DFT results

formula & space group & system & functional & remark & ionization energy [eV] & expt. \\
\hline
Sr4As2O & I4/mmm & (100) surface, 4.9 Å film & DFT (PBE) & - & 2.73 & - \\
ZrGeO4 & I41/a & (001) surface, 10.5 Å film & DFT (r2SCAN) & - & 7.83 & - \\
β-Ge3N4 & P63/m & (0001) surface, 6.2 Å film & WC & - & 6.23 & - \\
sphalerite (ZnS) & - & (110) slab, d_slab = 3.8 Å & HSE06@PBE & - & 6.95 & ionisation energy = 7.5 eV ((110) face, photoemission) \\
SnGeSeTe & R3m & (11-20) surface, 6.3 Å film & r2SCAN+rVV10 & - & 4.61 & - \\
CdMnSe2 & R3m & (11-20) slab, d_slab = 4.3 Å & DFT (PBE) & - & 4.87 & - \\
HfZrS3Te & Cm & sheet, 5 layers & r2SCAN+D3(BJ) & doubtful: the smearing may have much effect on the result & 5.14 & - \\
2H-GaAs & - & (11-20) slab, d_slab = 4.0 Å & DFT (r2SCAN) & - & 5.76 & GaAs (F-43m): ionisation energy = 5.5 eV (sum of gap and electron affinity) \\